First-principles data

monoclinic GeSi2N4 (Pm), ε_biax = -2.4% in the (100) plane, all other strains zero by PBE+D3(BJ) (remark: doubtful) → hole effective mass (harmonic mean over directions) 1.614 m₀
tetragonal MnHgTe2 (P-4m2) by PBEsol (remark: not the ground state) → net magnetic moment μ 1.2 μB/atom
monoclinic NbTa2N3 (Cm), (001) in-plane biaxial strain of -1.6% by PBE (remark: doubtful) → DOS within ~0.2 eV of EF 0.049 states/eV per atom
tetragonal NbMnO4 (I-4m2) by vdW-DF-C09 → DOS within ~0.2 eV of EF 0.212 states/eV per atom, near-EF spin polarization 68.43 %, largest atomic spin magnetic moment 3.439 μ_B
GeI2, two-dimensional crystal by PBE0@PBE → calculated energy gap 3.5 eV
CsCl-type AuCs by SevenNet-l3i5+D3(BJ) (machine-learned potential) → cell volume per atom 38 Å3/atom [measured: volume = 38.71 Å³/atom (diffraction)]
rhombohedral Al6As (R-3m) by PBE → ΔHf 0.1 eV atom⁻¹
tetragonal GaCu (P4/mmm) by PBEsol → DOS within ~0.2 eV of EF 0.334 states/eV per atom
orthorhombic ordered W0.25Mo0.75Te2 (Pmm2), [010]–[001] shear strain: +1.5% by HSE06@PBE → calculated minimum direct energy gap 1.263 eV
MnNi3 (P4/mmm) by r2SCAN (remark: not the ground state) → net magnetic moment μ 1.4 μB/atom [measured: MnNi3 (Cu3Au type (L1_2), Pm-3m): saturation moment per atom = 1.02 μB]
Cd3Be3SSe5 (P3m1) by MACE-MPA-0+D3(BJ) (machine-learned potential) → cell volume per atom 22 Å3/atom
tetragonal Os4GdB4 (P4_2/n) by PBE+U → ΔHf -0.4 eV atom⁻¹